Calculated properties

Formula & Symmetry & System & measured & Theory & Remark & Result \\
\hline
Ca2FePtO6 & R-3 & - & - & GGA-PBEsol & - & net magnetic moment 0.39 μB/atom \\
Hf4IrRh3As4 & P-43m & - & - & r²SCAN & - & lattice constant a 6.050 Å; density 11.36 g/cm³; mean distance to the nearest neighbour 2.617 Å \\
Sc3Cu2Si4 & C2/m & - & - & SevenNet-l3i5 (machine-learned potential) & - & volume 16.0 Å³/atom \\
Nb2N & I4_1/amd & - & - & r²SCAN & - & volume 13.3 Å³/atom \\
MgHg3STe3 & R3m & - & - & PET-OMat-S (machine-learned potential) & - & bulk modulus 36 GPa \\
rock-salt CsF & Fm-3m & - & volume 27.11 Å³/atom (diffraction) & PET-MAD-S 1.6 (machine-learned potential) & - & volume 27.2 Å³/atom \\
AmCl2 & P21/c & - & - & r²SCAN & - & net magnetic moment 2.33 μB/atom \\
CaYCo2Al & Imm2 & - & - & MACE-MPA-0 (machine-learned potential) & - & formation energy -0.23 eV/atom \\
Na4ZnP2 & R-3m & - & - & GGA-PBEsol & - & mean electron effective mass 0.20 m_e \\
Cd3In2Al & Cmmm & (001) biaxial strain, ε = -3.6% & - & r²SCAN & - & density of states within about 0.2 eV of the Fermi level 0.344 states/eV per atom; mean in-plane stress, positive in tension -2.719 GPa \\
HfTiPd4 & Pmma & - & - & PET-OMat-S (machine-learned potential) & doubtful: it relaxed to a cell whose proportions differ from the given one's by over 8% & shear modulus (Hill average) 37.51 GPa; Young's modulus (Hill average) 104.2 GPa; highest zone-centre vibration of the computed cell 250.6 cm⁻¹; energy relative to the Cmmm order -3.675 meV/atom; Poisson's ratio (Hill average) 0.389; longitudinal speed of sound in a polycrystal 4.330 km/s \\
C8H8I4 & P2_1/c & - & - & DSH & - & calculated smallest direct gap 4.581 eV \\
Mg2Sc6O & Fm-3m & (110) biaxial strain, ε = -1.5% & - & rev-vdW-DF2 & - & density of states within about 0.2 eV of the Fermi level 1.067 states/eV per atom \\
Mn3Ga5 & Pmmm & - & - & SevenNet-l3i5 (machine-learned potential) & - & lowest optical phonon at the zone centre (negative if imaginary) 75.55 cm⁻¹ \\
IrCo4 & C2/m & - & - & PET-OMat-S (machine-learned potential) & - & volume 11.7 Å³/atom \\
Cr2HgN & Pmmn & - & - & PET-OMat-S (machine-learned potential) & - & shear modulus (Hill average) 44.64 GPa; Young's modulus (Hill average) 118.2 GPa; Poisson's ratio (Hill average) 0.324; longitudinal speed of sound in a polycrystal 4.185 km/s; transverse speed of sound in a polycrystal 2.135 km/s; elastic Debye temperature 299.1 K \\
Mg2ZnBN3 & P6_3/mmc & - & - & GLLB-SC & - & calculated smallest direct gap 2.175 eV \\
Ag2Ga2STe3 & P1 & P1-type order, 58% pairs of dissimilar atoms & - & r²SCAN & - & volume 28.3 Å³/atom \\
C14H12N2O4 & P-1 & (001) biaxial strain, ε = +1.6% & unstrained C14H12N2O4 (P-1): volume 9.58 Å³/atom (150 K, diffraction) & PET-OMAD-S+D3(BJ) (machine-learned potential) & - & volume 9.0 Å³/atom \\
RbScGaF7 & Amm2 & -1.2% uniaxial strain along [001] & - & HSE06+BSE & - & binding energy of the lowest direct exciton 1.527 eV; energy of the lowest bright exciton 6.101 eV; refractive index at 589 nm with excitons 1.596 \\
PdAuAl2 & P-3m1 & - & - & r2SCAN+rVV10 & - & density of states within about 0.4 eV of the Fermi level 0.402 states/eV per atom \\
AuCu8 & I4/mmm & - & - & DFT-LDA & - & density of states within about 0.2 eV of the Fermi level 0.292 states/eV per atom \\
Fe3Ge & Pm-3n & - & - & r²SCAN & - & density 8.069 g/cm³; mean distance to the nearest neighbour 2.380 Å; lattice constant a 4.624 Å; mean distance from the Fe site to its 14 nearest neighbours 2.687 Å \\
KAuH3 & I4/mmm & - & - & GW (G₀W₀@r2SCAN) & - & calculated band gap 2.96 eV \\